First-principles data

We ran PBE+D3(BJ) on W<sub>3</sub>MoSe<sub>4</sub>Te<sub>4</sub> in Pmm2 and found that its unit-cell parameter a is 3.389 Å, its lattice constant b is 13.37 Å, its cell length c is 5.855 Å, its mass density is 9.223 g/cm3 and its average nearest-neighbor distance ⟨d<sub>NN</sub>⟩ is 2.593 Å. When Cu<sub>3</sub>SbSe<sub>4</sub> in R3m is calculated with PBE, the unit-cell parameter a is 3.983 Å, the cell length c is 40.99 Å, the mass density is 5.558 g/cm3, the average nearest-neighbor distance ⟨d<sub>NN</sub>⟩ is 2.438 Å, the minimum distance from Se to its nearest neighbors is 2.363 Å and the distance from selenium to the furthest atom in its first coordination sphere is 2.454 Å. As measured, Cu3SbSe4 (I-42m) has a density of 6 g/cm³ (298 K, pycnometric). We ran PBEsol on MnP-type nickel monosilicide (at 6 GPa) and found that its unit-cell parameter a is 5.061 Å, its lattice constant b is 3.337 Å, its cell length c is 5.423 Å, its mass density is 6.294 g/cm3, its average nearest-neighbor distance ⟨d<sub>NN</sub>⟩ is 2.249 Å and its minimum distance from Ni to its nearest neighbors is 2.249 Å. Measurements on NiSi (orthorhombic Pnma) find a = 5.186, b = 3.331 Å (Pnma setting, powder XRD, on the paper's own axes). Measurements on NiSi (orthorhombic, Pnma) at ambient pressure find a density of 5.92 g/cm³ (theoretical density). When TiSnSe<sub>4</sub> in P3m1 is calculated with PBE+D3(BJ), the unit-cell parameter a is 3.676 Å, the cell length c is 12.06 Å, the mass density is 5.674 g/cm3, the average nearest-neighbor distance ⟨d<sub>NN</sub>⟩ is 2.636 Å, the minimum distance from Se to its nearest neighbors is 2.582 Å and the distance from selenium to the furthest atom in its first coordination sphere is 2.689 Å. When Zr3AlN in Cmcm (-1.5% biaxial strain in the (001) plane) is calculated with PBE, the unit-cell parameter a is 3.318 Å, the lattice constant b is 11.40 Å, the cell length c is 9.108 Å, the mass density is 6.067 g/cm3, the average nearest-neighbor distance ⟨d<sub>NN</sub>⟩ is 2.383 Å and the minimum distance from N to its nearest neighbors is 2.240 Å. Measurements on Zr3AlN (Cmcm) find a = 3.369, b = 11.498, c = 8.982 Å (single crystal, single-crystal X-ray diffraction, on the paper's own axes). We ran PBEsol on Sr<sub>2</sub>CoVO<sub>6</sub> in P4/mmm and found that its unit-cell parameter a is 3.805 Å, its cell length c is 7.542 Å, its mass density is 5.796 g/cm3 and its average nearest-neighbor distance ⟨d<sub>NN</sub>⟩ is 2.025 Å. When VTaSi<sub>2</sub> in Pmmm is calculated with LDA, the unit-cell parameter a is 3.353 Å, the lattice constant b is 3.767 Å, the cell length c is 4.388 Å, the mass density is 8.632 g/cm3, the average nearest-neighbor distance ⟨d<sub>NN</sub>⟩ is 2.521 Å and the minimum distance from V to its nearest neighbors is 2.521 Å. We ran PBEsol on CaCu5-type GdCu<sub>5</sub> (-1% uniaxial strain along [11-20]) and found that its unit-cell parameter a is 4.990 Å, its cell length c is 4.036 Å, its mass density is 9.126 g/cm3, its average nearest-neighbor distance ⟨d<sub>NN</sub>⟩ is 2.538 Å, its minimum distance from Cu to its nearest neighbors is 2.469 Å and its distance from copper to the furthest atom in its first coordination sphere is 2.495 Å. Experiment gives unstrained GdCu5 (P6/mmm) a = 5.01, c = 4.12 Å (diffraction). When InGaAl2SbAs3 in Pm is calculated with PBEsol, the unit-cell parameter a is 7.230 Å, the lattice constant b is 4.157 Å, the cell length c is 7.231 Å, the mass density is 4.738 g/cm3, the average nearest-neighbor distance ⟨d<sub>NN</sub>⟩ is 2.524 Å and the β (conventional cell) is 109.4 degrees. We ran PBEsol on a sheet of MnI2 and found that its unit-cell parameter a is 4.044 Å, its lattice constant b is 7.041 Å, its average nearest-neighbor distance ⟨d<sub>NN</sub>⟩ is 2.846 Å, its vertical height h between the lowest and highest atoms is 3.260 Å, its minimum distance from I to its nearest neighbors is 2.846 Å and its distance from iodine to the furthest atom in its first coordination sphere is 2.866 Å. We ran PBEsol on La-4310 in I4/mmm and found that its unit-cell parameter a is 3.800 Å, its cell length c is 27.44 Å, its mass density is 7.477 g/cm3, its average nearest-neighbor distance ⟨d<sub>NN</sub>⟩ is 2.064 Å, its minimum distance from O to its nearest neighbors is 1.900 Å and its distance from oxygen to the furthest atom in its first coordination sphere is 2.069 Å. In the lab, it shows a = 3.843, c = 27.942 Å (single crystal, 301.15 K, single-crystal X-ray diffraction). In the lab, La4Ni3O10 (Fmmm) shows a density of 7.16 g/cm³ (powder, 298 K, from literature cell parameters, X-ray density). We ran PBE on DyFe2SiC in Cmcm and found that its unit-cell parameter a is 3.747 Å, its lattice constant b is 10.40 Å and its cell length c is 6.759 Å. We ran PBE on rock-salt AgCl in Fm-3m (started as rocksalt) and found that its unit-cell parameter a is 5.606 Å, its mass density is 5.404 g/cm3, its average nearest-neighbor distance ⟨d<sub>NN</sub>⟩ is 2.803 Å and its minimum Ag–neighbor distance d<sub>min</sub> is 2.803 Å. As measured, it has a = 5.55 Å (cubic) and a density of 5.53 g/cm³. We ran PBE on ScTa<sub>3</sub>Fe<sub>8</sub> in P3m1 (spins ferromagnetic) and found that its unit-cell parameter a is 4.822 Å, its cell length c is 7.880 Å, its mass density is 10.82 g/cm3 and its average nearest-neighbor distance ⟨d<sub>NN</sub>⟩ is 2.533 Å. We ran PBEsol on BaFe<sub>2</sub>P<sub>2</sub>Br<sub>2</sub> in C2/m and found that its unit-cell parameter a is 10.32 Å, its lattice constant b is 5.169 Å, its cell length c is 7.472 Å, its mass density is 5.134 g/cm3, its average nearest-neighbor distance ⟨d<sub>NN</sub>⟩ is 2.376 Å and its β (conventional cell) is 130.2 degrees. When W<sub>4</sub>GeSi<sub>7</sub> in Pm (+1.6% biaxial strain in the (001) plane) is calculated with PBE, the unit-cell parameter a is 4.647 Å, the lattice constant b is 4.664 Å, the cell length c is 7.900 Å, the mass density is 9.743 g/cm3, the average nearest-neighbor distance ⟨d<sub>NN</sub>⟩ is 2.610 Å and the minimum distance from Ge to its nearest neighbors is 2.661 Å.